Computed values

1. ordered GaP0.5As0.5 (P3m1, #156), (11-20) surface, 3.9-Å-thick slab: HSE06@PBE calculated energy band gap 2.58 eV [observed: bulk GaP0.5As0.5 (alloy, F-43m): band gap 2.05 eV]
2. 3R-NbS2 (R3m, #160): rev-vdW-DF2 DOS near EF (about ±0.2 eV) 0.870 states/eV per atom, ⟨vF⟩ 2.500 10⁵ m/s
3. β-Sn3N4 (P63/m), (0001) surface, 3.4 Å film: HSEsol calculated energy band gap 2.26 eV [observed: bulk Sn3N4 (γ, spinel, Fd-3m): band gap 1.55 eV]
4. B1 ScP: MACE-MPA-0 (machine-learned potential) V/N 18.7 A^3/atom [observed: volume 18.74 Å³/atom (diffraction)]
5. Zr2OsCu (P4/mmm): PBE V/N 17.6 A^3/atom
6. NbSe2 (P63/mmc), sheet, 3 layers: PBE+D3(BJ) energy of cleavage 0.68 J/m²
7. HfPtSSe3 (Cm, #8): r²SCAN electron effective mass m* 0.47 m0
8. Ni3Ga2Sb2 (C2/m, #12), (001) surface, 15.4-Å-thick slab: PBE avg. NN distance rNN 2.433 Å, extent of the slab's atomic coordinates along the surface normal 12.86 Å, smallest interatomic separation 2.366 Å
9. W2TeSSe2 (Pm, #6): rev-vdW-DF2 V/N 21.1 A^3/atom
10. LiScTe2 (R3m, #160), (11-20) surface, 9.2-Å-thick slab: HSE06 calculated energy band gap 1.55 eV
11. Sb2S3 (R-3m, #166): r2SCAN+D3(BJ) electron effective mass m* 0.22 m0
12. CoNiB (Fmmm, #69): PBE (remark: doubtful: the average over energy may be far from the value at the Fermi level itself, and can even change the other way) DOS near EF (about ±0.4 eV) 0.863 states/eV per atom, spin polarisation of the electronic states near the Fermi level -20.48 %
13. alpha-quartz SiO2 (P3221), (0001) surface, 7.3 Å film: PBEsol ionization potential 8.50 eV [observed: SiO2 (amorphous): ionisation energy 9.4 eV]
14. Si2N2O, thin (110)-oriented layer, around 9 angstroms thick, outermost nitrogen swapped out for antimony: LAK CBM depth below vacuum 4.17 eV
15. PtS2 (P-3m1, #164), free-standing 2D crystal, 4-layer: PET-OMat-S+D3(BJ) (machine-learned potential) energy of cleavage 0.64 J/m²
16. MgGeFe4O8 (F-43m): PBEsol a 8.398 Å
17. Ta2W2Se7Te (P3m1, #156), S on the Se site (site 5 of 7), sublattice concentration 1/21: PBE+D3(BJ) ΔE_sub -0.45 eV
18. graphite (C) (P6_3/mmc, #194), neutral interstitial H atom, 48-atom host supercell, chemical potentials taken from the elemental phases: LDA (remark: doubtful: it includes the strain energy of another functional's geometry) formation energy 1.17 eV
19. NaLiTaNbO6 (R3, #146): AM05 formation energy -2.62 eV per atom
20. CsLiTeO4 (I-4, #82), (100) surface, 6.0-Å-thick slab: PBE avg. NN distance rNN 1.977 Å, extent of the slab's atomic coordinates along the surface normal 4.428 Å, smallest interatomic separation 1.827 Å
21. BaAl2B2O7 (R32, #155): PBE V/N 15.2 A^3/atom
22. HfZrO4 (P21), (001) surface, 15.6 Å film: PBE0@PBE calculated direct band gap 5.174 eV
23. zinc-blende Si0.5Ge0.5, (110) surface, film thickness: 4.0 Å, termination: H: PBE surface energy referenced to the bulk and molecular H2 0.197 J/m²
24. ScTeI, free-standing 2D crystal: PBEsol (remark: doubtful) ionization potential 5.77 eV